Crystal; Symmetry; System; Functional; Remark; Result; expt.
zinc blende AlN with Ca on 16.7% of the cation sites and Zr on 16.7% of the cation sites; -; stress-free, one quasi-random Al32Ca8Zr8N48 cell; GGA-PBEsol; not checked against measurements; lattice constant a 4.607 Å; -
Ca/Hf co-substituted GaN in the layered hexagonal phase, kept flat, with cation-site fractions of 16.7% and 16.7%, respectively; -; stress-free, Ga32Ca8Hf8N48 SQS supercell, one configuration; GGA-PBEsol; not checked against measurements; "lattice constant a 3.502 Å; lattice constant c 4.649 Å"; -
SrNi2Ge; P63/mmc; -; r²SCAN; -; "lattice constant a 4.096 Å; lattice constant c 10.471 Å"; -
h-BN-like AlN with 33.3% In substitution on the cation sublattice, layers constrained to be planar; -; in-plane cell vectors of the wurtzite phase's (0001) plane scaled by -2% biaxial strain, one special quasi-random Al32In16N48 cell; DFT-LDA; not checked against measurements; "lattice constant a 3.155 Å; lattice constant c 5.284 Å"; -
Au2TiAl; Fm-3m; -; RPBE; the lattice has imaginary phonons at 295 K in one or more functionals; lattice constant a 6.5081 Å; -
layered hexagonal (held flat) AlN with Yb on 33.3% of the cation sites; -; stress-free, one quasi-random Al32Yb16N48 cell; DFT-LDA; not checked against measurements; "lattice constant a 3.471 Å; lattice constant c 4.417 Å"; -
orthorhombic Pca2₁ HfO2; -; (111)-oriented film, 0% biaxial strain; GGA-PBEsol; not checked against measurements; "lattice constant a 5.229 Å; lattice constant b 5.018 Å; lattice constant c 5.041 Å"; -
polar orthorhombic (Pca21) ZrO2 with Y on 6.25% of the cation sites and compensating vacancies on 1.56% of the O sites; -; (001) film at -1% biaxial strain, one quasi-random Zr30Y2O63 cell; DFT-LDA; not checked against measurements; "lattice constant a 5.168 Å; lattice constant b 4.981 Å; lattice constant c 5.097 Å"; -
zinc blende AlN with Nd on 25% of the cation sites; -; stress-free, one quasi-random Al36Nd12N48 cell; r²SCAN; not checked against measurements; lattice constant a 4.636 Å; -
rock-salt GaN co-doped with 4.17 at.% Zn and 4.17 at.% Ti (cation basis); -; stress-free, Ga44Zn2Ti2N48 SQS supercell, one configuration; GGA-PBEsol; not checked against measurements; lattice constant a 4.227 Å; -
LiCu2Ge; Fm-3m; -; r²SCAN; -; lattice constant a 5.8325 Å; a = 5.892 Å (diffraction)
SrHg; Pm-3m; -; RPBE; -; lattice constant a 4.097 Å; a = 3.93 Å (CsCl type)
SrTiO3-based perovskite alloy with 3 Y on the Sr sublattice and 3 Al on the Ti sublattice per 8 formula units; -; single quasirandom supercell with P1 symmetry at zero stress, pseudocubic axes a, b, c from shortest to longest; GGA-PBEsol; not checked against measurements; "lattice constant a 3.807 Å; lattice constant b 3.810 Å; lattice constant c 3.825 Å; volume per formula unit 55.48 Å³; mean bond angle at the anions that join octahedra 160.5 degrees; largest deviation of a cell angle from 90° 0.2 degrees"; -
magnesium-doped ZrO2 in the polar Pca2_1 phase, Mg on 3.12% of cation sites with compensating V_O on 1.56% of O sites; -; (111) thin film under +3% biaxial strain, one quasirandom Zr31MgO63 supercell; GGA-PBEsol; "not checked against measurements; the polar phase is strongly distorted"; "lattice constant a 5.281 Å; lattice constant b 5.123 Å; lattice constant c 5.116 Å"; -
SrMgPt; Pnma; b is the shortest and c the longest lattice vector; r²SCAN; -; "lattice constant a 7.577 Å; lattice constant b 4.420 Å; lattice constant c 8.607 Å"; -
rock-salt MgO with 4 Be for Mg in 16 formula units; -; one quasi-random cell, (001) film at -1% biaxial strain, space group P1, pseudocubic axes a ≤ b; GGA-PBEsol; not checked against measurements; "lattice constant a 4.121 Å; lattice constant b 4.127 Å; lattice constant c 4.228 Å; volume per formula unit 17.96 Å³; largest deviation of a cell angle from 90° 1.4 degrees"; -
wurtzite AlN:O with 12.5% anion-site substitution and 4.17% of cation sites vacant for charge compensation; -; Al46N42O6 periodic cell, no epitaxial constraint, relaxed lattice; GGA-PBEsol; not checked against measurements; "lattice constant a 3.114 Å; lattice constant c 4.963 Å"; -
h-BN-like Ga0.75Sc0.25N with 2.08% Gd substitution on the cation sublattice, layers constrained to be planar; -; stress-free, Ga35Sc12GdN48 SQS supercell, one configuration; DFT-LDA; not checked against measurements; "lattice constant a 3.405 Å; lattice constant c 4.528 Å"; -
NiCuSb2; P-3m1; -; RPBE; -; "lattice constant a 4.143 Å; lattice constant c 5.206 Å"; a = 4.051, c = 5.138 Å (diffraction)
YNiAl4; Cmcm; axes a < c < b; r²SCAN; -; "lattice constant a 4.041 Å; lattice constant b 15.369 Å; lattice constant c 6.590 Å"; -
8-formula-unit anatase TiO2 supercell with 1 Hf substituted for Ti; -; -2% biaxially strained (001) film, P-4 structure, axes as in the parent anatase cell, taking a ≤ b; r²SCAN+rVV10; not checked against measurements; "lattice constant a 3.724 Å; lattice constant b 3.724 Å; lattice constant c 9.970 Å; volume per formula unit 34.56 Å³"; -
wurtzite ZnO alloyed with Be at 25% of the cation sites; -; (0001) thin film under +2% biaxial strain, one quasirandom Zn36Be12O48 supercell; r²SCAN; not checked against measurements; "lattice constant a 3.159 Å; lattice constant c 4.898 Å"; -
zinc blende AlN with Ga on 16.7% of the cation sites; -; stress-free, one quasi-random Al40Ga8N48 cell; r²SCAN; -; lattice constant a 4.391 Å; -
wurtzite GaN with Sc on 4.17% of the cation sites; -; stress-free, one quasi-random Ga46Sc2N48 cell; DFT-LDA; -; "lattice constant a 3.166 Å; lattice constant c 5.148 Å"; -
Lu-substituted GaN in the rocksalt structure (Lu cation-site fraction 8.33%); -; stress-free, Ga44Lu4N48 SQS supercell, one configuration; r²SCAN+rVV10; not checked against measurements; lattice constant a 4.265 Å; -
wurtzite Al0.67Sc0.33N with Mg on 8.33% of the cation sites and Hf on 8.33% of the cation sites; -; stress-free, one quasi-random Al24Sc16Hf4Mg4N48 cell; r²SCAN; not checked against measurements; "lattice constant a 3.352 Å; lattice constant c 4.958 Å"; -
wurtzite Al0.67Sc0.33N alloyed with Y at 12.5% of the cation sites; -; stress-free, Al26Sc16Y6N48 SQS supercell, one configuration; r²SCAN; not checked against measurements; "lattice constant a 3.369 Å; lattice constant c 5.027 Å"; -
wurtzite Al0.75Sc0.25N with La on 16.7% of the cation sites; -; (0001) film at 0% biaxial strain, one quasi-random Al28Sc12La8N48 cell; GGA-PBEsol; not checked against measurements; "lattice constant a 3.367 Å; lattice constant c 5.181 Å"; -
Sc,Nb-codoped polar orthorhombic ZrO2 (Pca2₁) with 3.12% Sc and 3.12% Nb on the cation sites; -; stress-free, Zr30ScNbO64 SQS supercell, one configuration; DFT-LDA; not checked against measurements; "lattice constant a 5.207 Å; lattice constant b 5.008 Å; lattice constant c 5.025 Å"; -
La,Ta-codoped polar orthorhombic ZrO2 (Pca2₁) with 6.25% La and 6.25% Ta on the cation sites; -; (001) thin film under -2% biaxial strain, one quasirandom Zr28La2Ta2O64 supercell; r²SCAN; not checked against measurements; "lattice constant a 5.202 Å; lattice constant b 5.005 Å; lattice constant c 5.201 Å"; -
Be-substituted ZnO in the rocksalt structure (Be cation-site fraction 4.17%); -; stress-free, Zn46Be2O48 SQS supercell, one configuration; DFT-LDA; not checked against measurements; lattice constant a 4.207 Å; -
zinc- and tin-codoped wurtzite AlN, with 12.5% and 12.5% of cation sites occupied, respectively; -; stress-free, Al36Zn6Sn6N48 SQS supercell, one configuration; r²SCAN+rVV10; not checked against measurements; "lattice constant a 3.171 Å; lattice constant c 5.095 Å"; -